Simulation summary

Task: estimate the PET-OMat-S (machine-learned potential) result for Fe6 Ga1 Ge1 in P-6m2, hexagonal (under biaxial strain of -3% in the (0001) plane).
Answer: volume 11 Å³ per atom

Task: estimate the r2SCAN result for Co2 Ni3 W2 in Cmmm, orthorhombic (parallel magnetic moments).
Answer: density of states within about 0.4 eV of the Fermi level 0.740 states/eV per atom, spin polarisation near the Fermi level -28.38 % and largest spin moment on one atom 1.987 μB

Q: What does PBEsol give for Fe1 Ni14 Pt1 in Amm2, orthorhombic (-2.25% (100) biaxial strain, out-of-plane dimension fixed)?
A: The net moment is 0.7 μB per atom.

Q: What does SOGGA give for Ag3 Bi1 Se4 in Amm2, orthorhombic?
A: The computed band gap is 0.0 eV.

Task: estimate the WC result for Al3 Ir2 Mn1 in P4/mmm, tetragonal (under biaxial strain of -3.6% in the (110) plane).
Answer: density of states within about 0.2 eV of the Fermi level 0.424 states/eV per atom, spin polarisation near the Fermi level -67.70 % and largest spin moment on one atom 1.408 μB

Task: estimate the PBEsol result for Ge4 Pd1 Pt3 in Pm, monoclinic.
Answer: lowest optical phonon at the zone centre (negative if imaginary) 61.11 cm⁻¹

Task: estimate the GAM result for Ga3B3As4Sb2 in P3m1 (-2.4% biaxial strain in the (0001) plane).
Answer: energy relative to the unstrained cell 11.19 meV/atom and mean in-plane stress, positive in tension -3.459 GPa

Task: estimate the LDA result for Fe1 Nb5 in P4/mmm, tetragonal.
Answer: density of states within about 0.2 eV of the Fermi level 0.955 states/eV per atom, spin polarisation near the Fermi level 4.23 % and largest spin moment on one atom 0.799 μB

Task: estimate the HSE06 result for HfS2 in P42/nmc.
Answer: mean electron mass 0.44 electron masses

Task: estimate the PBEsol result for As1 C2 Se1 Ti4 in P-6m2, hexagonal.
Answer: energy of formation -1.1 eV per atom

Q: What does PET-OMat-S (machine-learned potential) give for Mn4 Ti1 V3 in Fmmm, orthorhombic?
A: The volume is 12 Å³ per atom.

Task: estimate the r2SCAN result for Pb2RuTaO6 in P4/mmm (at 5 GPa).
Answer: change in volume -2.413 %

Q: What does vdW-DF-C09 give for C6Cl4O2 in P21/c (at 3 GPa)?
A: The hole mass (harmonic mean over directions) is 1.413 m_e.

Q: What does PBEsol give for B2 Ir3 Pu1 in P6/mmm, hexagonal?
A: The elastic constant C13 is 206.3 GPa, the elastic constant C33 is 426.8 GPa, the elastic constant C44 is 158.2 GPa, the largest spin moment on one atom is 4.798 μB, the Poisson's ratio (Hill average) is 0.284 and the longitudinal speed of sound in a polycrystal is 5.064 km/s.

Task: estimate the BEEF-vdW result for Mg2 Ni1 Sr1 in Cmcm, orthorhombic.
Answer: computed band gap 0.0 eV

Task: estimate the PBEsol result for Al3 Co2 Ni3 in Pm, monoclinic (in the unit cell of Co2Pd3Ni3).
Answer: computed band gap 0.0 eV

Q: What does r2SCAN+rVV10 give for Al1 Hf1 In1 Mg1 O6 in R3, rhombohedral?
A: The mean electron mass is 0.41 electron masses.

Task: estimate the CHGNet 0.3.0 (machine-learned potential) result for caesium hexafluoroplatinate(IV) in P-3m1, trigonal ([1-100], [11-20] shear strain component = +1.5%).
Answer: energy relative to the unstrained cell 0.120 meV/atom and shear stress 0.124 GPa

Task: estimate the PBEsol+DMFT result for Ag1 Co3 Nb1 Ni1 in R3m, rhombohedral.
Answer: largest lasting moment of a d shell in the paramagnet 0.446 μB, largest instantaneous moment of a d shell 1.760 μB and mass enhancement of the quasiparticles 1.710

Q: What does LDA give for Hf1 N4 Ta2 Zr1 in R3m, rhombohedral?
A: The density of states within about 0.2 eV of the Fermi level is 0.376 states/eV per atom.

Q: What does PBEsol give for As1 Bi1 Ge2 Sr4 Tl2 in Pm, monoclinic?
A: The density is 6.233 g/cm³, the mean distance to the nearest neighbour is 2.972 Å, the lattice constant a is 6.998 Å, the lattice constant b is 4.686 Å, the lattice constant c is 9.663 Å and the β of the conventional cell is 92.52 °.

Q: What does TPSS give for Si5C3 in P-4m2 (remark: doubtful: the k-mesh, or the interpolation on it, may be too coarse)?
A: The density of states within about 0.2 eV of the Fermi level is 0.234 states/eV per atom.

Q: What does B1WC give for sulfur(IV) oxide in Aea2, orthorhombic (+0.8% uniaxial strain parallel to [100])?
A: The computed band gap is 4.4 eV.

Q: What does HSE06 give for Cd1 Cu2 S2 Se2 Si1 in C2, monoclinic?
A: The energy of formation is -0.6 eV per atom.

Q: What does PBEsol give for Cs3 F4 Tl1 in R3m, rhombohedral?
A: The mean electron mass is 0.61 electron masses.

Q: What does HISS give for Hf1 O6 Si1 Zn2 in R3, rhombohedral?
A: The mean electron mass is 0.41 electron masses.

Task: estimate the PBEsol result for Nb1 Pt3 S4 Se4 in P-6m2, hexagonal.
Answer: computed band gap 0.0 eV

Q: What does r2SCAN give for lutetium monotelluride in P-6m2, hexagonal?
A: The volume is 28 Å³ per atom.
Experiment gives LuTe (Fm-3m) a volume of 26.48 Å³/atom (diffraction).

Q: What does OFR2 give for Hg1 Pb4 Se5 in I4/mmm, tetragonal (remark: doubtful: it includes the strain energy of another functional's geometry)?
A: The energy of formation is -0.5 eV per atom.

Task: estimate the PET-OMat-S (machine-learned potential) result for Co3 Ge1 Zn2 in P-3m1, trigonal.
Answer: elastic constant C44 67.49 GPa, Poisson's ratio (Hill average) 0.305, longitudinal speed of sound in a polycrystal 5.535 km/s, transverse speed of sound in a polycrystal 2.932 km/s and elastic Debye temperature 428.1 K

Task: estimate the rev-vdW-DF2 result for Hf1 Pt2 S6 in P-31m, trigonal.
Answer: mean electron mass 0.99 electron masses

Q: What does r2SCAN give for PbHfN2 in P4/nmm?
A: The hole mass (harmonic mean over directions) is 0.281 m_e.